FePt2Ni [P-6m2]
functional: DFT (PBEsol)
density: 15.80 g/cm³
mean distance to the nearest neighbour: 2.628 Å
lattice constant a: 2.685 Å
lattice constant c: 8.493 Å
mean distance from the Pt site to its 12 nearest neighbours: 2.657 Å
measured: FePt2Ni (ferronickelplatinum, P4/mmm): density = 15.39 g/cm³ (calculated from X-ray cell)

AgInFe4O8 [F-43m]
functional: DFT (PBEsol)
remark: not the ground state
density: 5.940 g/cm³
mean distance to the nearest neighbour: 2.029 Å
lattice constant a: 8.626 Å
mean distance from the Ag site to its 4 nearest neighbours: 2.129 Å

PdIn [P3m1]
functional: DFT (PBEsol)
density: 9.782 g/cm³
mean distance to the nearest neighbour: 2.688 Å
lattice constant a: 3.178 Å
lattice constant c: 8.588 Å
mean distance from the Pd site to its 12 nearest neighbours: 2.951 Å

Na2Ga2S3Se [Pm]
functional: DFT (PBE)
density: 3.290 g/cm³
mean distance to the nearest neighbour: 2.507 Å
lattice constant a: 4.297 Å
lattice constant b: 3.842 Å
lattice constant c: 11.23 Å
β of the conventional cell: 100.9 °

Sr2CaTa3O9 [Cmmm]
functional: DFT-LDA
density: 7.907 g/cm³
mean distance to the nearest neighbour: 2.153 Å
lattice constant a: 5.641 Å
lattice constant b: 16.90 Å
lattice constant c: 3.974 Å
mean distance from the Ta site to its 6 nearest neighbours: 1.991 Å

Cd3MnSe4 [Pmm2]
functional: r2SCAN meta-GGA
density: 5.275 g/cm³
mean distance to the nearest neighbour: 2.596 Å
lattice constant a: 4.287 Å
lattice constant b: 8.587 Å
lattice constant c: 6.055 Å
mean distance from the Se site to its 4 nearest neighbours: 2.627 Å

B2 CoAl
functional: DFT (PBEsol)
density: 6.358 g/cm³
mean distance to the nearest neighbour: 2.443 Å
lattice constant a: 2.821 Å
mean distance from the Co site to its 8 nearest neighbours: 2.443 Å
measured: density = 6.1 g/cm³, a = 2.86 Å

ordered Hf0.25Zr0.75O2 [Cmmm]
functional: r2SCAN meta-GGA
density: 6.291 g/cm³
mean distance to the nearest neighbour: 2.091 Å
lattice constant a: 6.864 Å
lattice constant b: 6.872 Å
lattice constant c: 6.493 Å
mean distance from the Zr site to its 6 nearest neighbours: 2.107 Å

ordered Sn0.125Si0.875 [Cm]
functional: DFT (PBEsol)
density: 3.033 g/cm³
mean distance to the nearest neighbour: 2.378 Å
lattice constant a: 14.62 Å
lattice constant b: 3.917 Å
lattice constant c: 6.795 Å
β of the conventional cell: 117.5 °

Mn2GaB2 [Cmmm]
functional: DFT (PBEsol)
density: 7.473 g/cm³
mean distance to the nearest neighbour: 1.996 Å
lattice constant a: 2.891 Å
lattice constant b: 11.01 Å
lattice constant c: 2.808 Å
mean distance from the Ga site to its 2 nearest neighbours: 2.277 Å

Zr2Co2In [P4/mbm]
functional: DFT (PBEsol)
density: 8.400 g/cm³
mean distance to the nearest neighbour: 2.630 Å
lattice constant a: 7.094 Å
lattice constant c: 3.261 Å
mean distance from the Co site to its 9 nearest neighbours: 2.674 Å
measured: a = 7.205, c = 3.316 Å (powder, X-ray diffraction)

InBAsSb [R3m]
functional: DFT-LDA
density: 6.558 g/cm³
mean distance to the nearest neighbour: 2.275 Å
lattice constant a: 3.285 Å
lattice constant c: 26.20 Å
mean distance from the In site to its first shell of neighbours: 2.777 Å

HfSnSe4 [Cmmm]
functional: DFT (PBE)
density: 6.166 g/cm³
mean distance to the nearest neighbour: 2.668 Å
lattice constant a: 9.004 Å
lattice constant b: 9.207 Å
lattice constant c: 3.983 Å
mean distance from the Se site to its 3 nearest neighbours: 2.705 Å

orthorhombic PtGe
functional: DFT (PBEsol)
density: 13.75 g/cm³
mean distance to the nearest neighbour: 2.484 Å
lattice constant a: 5.732 Å
lattice constant b: 3.717 Å
lattice constant c: 6.071 Å
mean distance from the Pt site to its 10 nearest neighbours: 2.734 Å
measured: a = 5.75, b = 3.72, c = 6.11 Å (powder, X-ray diffraction, on the paper's own axes)

LaFeSc2O6 [I-42m]
functional: DFT (PBEsol)
remark: not the ground state
density: 5.273 g/cm³
mean distance to the nearest neighbour: 2.086 Å
lattice constant a: 5.510 Å
lattice constant c: 7.898 Å
mean distance from the Fe site to its 4 nearest neighbours: 2.068 Å

Li2RuAl [F-43m]
functional: DFT (PBEsol)
density: 4.514 g/cm³
mean distance to the nearest neighbour: 2.569 Å
lattice constant a: 5.933 Å
mean distance from the Ru site to its 8 nearest neighbours: 2.569 Å

AgCuCoSn [R3m]
functional: DFT (PBEsol)
density: 9.730 g/cm³
mean distance to the nearest neighbour: 2.578 Å
lattice constant a: 4.316 Å
lattice constant c: 22.16 Å
mean distance from the Co site to its 14 nearest neighbours: 2.816 Å

TeSe3 [P4/mmm]
functional: r2SCAN meta-GGA
density: 6.084 g/cm³
mean distance to the nearest neighbour: 2.890 Å

Li2Ga [P-62m]
functional: r2SCAN meta-GGA
density: 2.943 g/cm³
lattice constant c: 2.668 Å

Fe2Pt3Co3 [P-4m2]
functional: DFT (PBE)
density: 13.83 g/cm³
mean distance to the nearest neighbour: 2.605 Å
lattice constant a: 3.743 Å
lattice constant c: 7.487 Å
mean distance from the Co site to its 12 nearest neighbours: 2.635 Å

Ti [Im-3m]
functional: DFT (PBEsol)
density: 4.818 g/cm³
mean distance to the nearest neighbour: 2.778 Å
lattice constant a: 3.207 Å
mean distance from the Ti site to its 8 nearest neighbours: 2.778 Å
measured: density = 4.35 g/cm³ (β (bcc)), a = 3.33 Å (β (bcc))

SnCd3S4 [Cmmm]
functional: DFT (PBEsol)
density: 5.868 g/cm³
mean distance to the nearest neighbour: 2.715 Å
lattice constant a: 7.743 Å
lattice constant b: 10.96 Å
lattice constant c: 3.895 Å
mean distance from the Cd site to its 6 nearest neighbours: 2.726 Å

Pb2TiNbO6 [P4/mmm]
functional: DFT (PBE)
density: 8.261 g/cm³
mean distance to the nearest neighbour: 2.156 Å
lattice constant a: 4.031 Å
lattice constant c: 8.057 Å
mean distance from the Pb site to its 12 nearest neighbours: 2.852 Å

FeS [P4/nmm]
functional: rev-vdW-DF2
density: 4.603 g/cm³
mean distance to the nearest neighbour: 2.165 Å
lattice constant a: 3.571 Å
shortest distance from Fe to another atom: 2.165 Å
measured: density = 4.3 g/cm³ (mackinawite, natural mineral, minor Ni, calculated from X-ray cell), a = 3.679, c = 5.032 Å (tetragonal P4/nmm, single crystal, 300 K, X-ray diffraction)